DFT results

formula  space group  system  functional  remark  result  observed
NbWS3Se  P3m1, trigonal  neutral Se vacancy, 24-atom simulation cell  optB88-vdW  -  D(E) averaged from about 0.4 eV below to about 0.4 eV above EF 0.273 states/eV per atom  -
TaSiC2  R3m, rhombohedral  -  DFT-r2SCAN  -  D(E) averaged from about 0.2 eV below to about 0.2 eV above EF 0.362 states/eV per atom; average vF 3.785 10⁵ m/s  -
VMoN2  P-3m1, trigonal  (10-10) face, 7.2-Å-thick slab  DFT-PBEsol  -  vacuum work function 4.49 eV  -
Sc7InN8  C2/m, monoclinic  -  DFT-PBE  -  cell parameter a 11.12 Å; b lattice parameter 6.415 Å; c-axis length 5.558 Å; angle between the a and c axes of the conventional cell 109.5 °  -
SnGe2N4  P21/m, monoclinic  (010) face, 8.0-Å-thick slab  DFT-r2SCAN  -  electron affinity χ 5.48 eV  -
fluorite-type PtAl2  Fm-3m  neutral Pt vacancy, 48-atom cell  rev-vdW-DF2  -  D(E) averaged from about 0.4 eV below to about 0.4 eV above EF 0.377 states/eV per atom  -
W3Mo2  I4/mmm  neutral Mo-on-W antisite (next to 8 W), 25-atom cell, W-rich  PET-OMat-S (machine-learned potential)  -  defect formation energy -0.02 eV  -
lanthanum gallium oxide  Imma, orthorhombic  -  DFT-HSE06  -  calculated largest gap near EF 5.244 eV; calculated occupied-unoccupied gap 5.244 eV  LaGaO3 (Pnma): band gap = 4.4 eV
MgLa2O4  I4/mmm, tetragonal  -  DFT-PBEsol  -  electron band mass 0.54 m₀  -
La4Mn7CoGe4  R3m, rhombohedral  -  DFT (LDA)  -  total magnetic moment per atom 0.17 μB per atom  -
MoSeTe  P63mc  sheet, 3 layers  vdW-DF-C09  doubtful  ionization potential 3.56 eV  -
hexagonal cadmium(II) telluride  -  (10-10) face, 15.8-Å-thick slab  WC  doubtful: it includes the strain energy of another functional's geometry  surface energy γ 0.31 J m⁻²  -
Pt2Pd2GeSi3  Pm  Ga substituting for Ge, 1 in 4  DFT-PBEsol  -  D(E) averaged from about 0.4 eV below to about 0.4 eV above EF 0.257 states/eV per atom  -
Al4PAs3  Pmm2, orthorhombic  neutral Al on the P site, -2.4% biaxial strain in the (001) plane, 32-atom supercell  DFT (LDA)  doubtful  net μ_spin per cell 0.005 Bohr magnetons  -
K5Cl4I  C2/m, monoclinic  neutral K self-interstitial, 30-atom simulation cell  r²SCAN+D4  doubtful: the moment doesn't fit the electron count, so bands are partly filled on this k-mesh  calculated largest gap near EF 3.786 eV; calculated occupied-unoccupied gap 0.000 eV  -
niobium monoarsenide  I41md, tetragonal  (110) face, 7.3-Å-thick slab  optB88-vdW  -  vacuum work function 4.26 eV  -
lautite (CuAsS)  Pnma  (100) surface, 22.9 Å film  DFT-PBE  -  surface energy γ 0.33 J m⁻²  -
CoNiCu  P3m1, trigonal  (11-20) face, 6.2-Å-thick slab  PET-OMat-S (machine-learned potential)  -  surface energy γ 2.18 J m⁻²  -
ThReB4  Cmmm  (010) surface, 14.3 Å film  DFT-r2SCAN  -  D(E) averaged from about 0.2 eV below to about 0.2 eV above EF 0.275 states/eV per atom  -
In2GaP2Bi  P3m1, trigonal  Si substitutional on Bi, 1 of 4 replaced  vdW-DF-cx  -  D(E) averaged from about 0.4 eV below to about 0.4 eV above EF 0.111 states/eV per atom  -
Pb2SnTiO6  Pm  -  DFT-PBE  -  calculated largest gap near EF 1.910 eV; calculated occupied-unoccupied gap 1.910 eV  -
HfZrSe4  P21/m  (010) surface, 7.9 Å film  DFT-PBEsol  -  ionization potential 5.18 eV  -
Au2CdHfSn2  R3m, rhombohedral  (11-20) face, 9.2-Å-thick slab  PET-OMAD-S (machine-learned potential)  -  surface energy γ 1.07 J m⁻²  -
Ti2NbN3  P-3m1, trigonal  -  MACE-MPA-0 (machine-learned potential)  -  cell volume per atom 10.0 A^3/atom  -
GeSi3  P2/m, monoclinic  (001) face, 20.1 Å thick hydrogen-passivated film  MACE-MPA-0 (machine-learned potential)  -  surface energy referenced to the bulk and molecular H2 0.115 J m⁻²  -
CsRbSnClI5  Imm2, orthorhombic  -  AM05  doubtful  harmonic mean of the directional hole effective masses 0.930 m₀  -
4H-BaRuO3  P63/mmc  neutral Ru vacancy, 40-atom cell  DFT-PBEsol  -  mean outward NN displacement Δr around the defect 0.144 Å; largest atomic shift in the host crystal 0.383 Å  -
H2CdO2  -  P substituting for O in a sheet, 25% P  DFT-HSE06  doubtful: the step to a band edge, which was taken from another method's bands, may not hold here  calculated occupied-unoccupied gap 0.000 eV  -
SnSiO4  Pc, monoclinic  -  PBE0  -  calculated largest gap near EF 5.760 eV; calculated occupied-unoccupied gap 5.760 eV  -
Hf3ZrO8  Amm2, orthorhombic  neutral Hf vacancy (site 1 of 2), 24-atom supercell, referenced to the pure elements  WC  doubtful: it includes the strain energy of another functional's geometry  defect formation energy 16.69 eV  -
niobium monophosphide  I41md, tetragonal  (110) face, 3.5-Å-thick slab  DFT-PBE  -  vacuum work function 4.30 eV  -
Li4PH  I41/a  (001) surface, 9.0 Å film  WC  -  electron affinity χ 1.91 eV  -